{"formula": "PbSrTm", "sg": "I4/mmm", "xc": "r²SCAN", "ΔHf [eV atom⁻¹]": -0.6}
{"formula": "Hf6N", "sg": "R-3", "xc": "r²SCAN", "density ρ [g/cm^3]": 13.15, "energy relative to competing phases [meV/atom]": -9, "atomisation energy per atom [eV atom⁻¹]": 6.75, "density of states at the Fermi level [per eV per atom]": 0.74}
{"formula": "lead molybdate (PbMoO4)", "sg": "Pmn2_1", "xc": "r²SCAN", "average volume per atom [Å³/atom]": 17, "experiment": "PbMoO4 (I41/a): volume = 14.90 Å³/atom (diffraction)"}
{"formula": "BiRhTh", "sg": "P6_3mc", "xc": "r²SCAN+rVV10", "average volume per atom [Å³/atom]": 25}
{"formula": "AlBe3Y", "sg": "I-4m2", "xc": "r²SCAN", "net magnetic moment μ [μB/atom]": 0.0}
{"formula": "AlHfF7", "sg": "P21", "xc": "r²SCAN", "average volume per atom [Å³/atom]": 12}
{"formula": "ClHfN2Sm", "sg": "P3m1", "xc": "r²SCAN", "average volume per atom [Å³/atom]": 18}
{"formula": "Bi2GeSe4", "sg": "R-3m", "xc": "HSE06", "calculated bandgap [eV]": 0.9}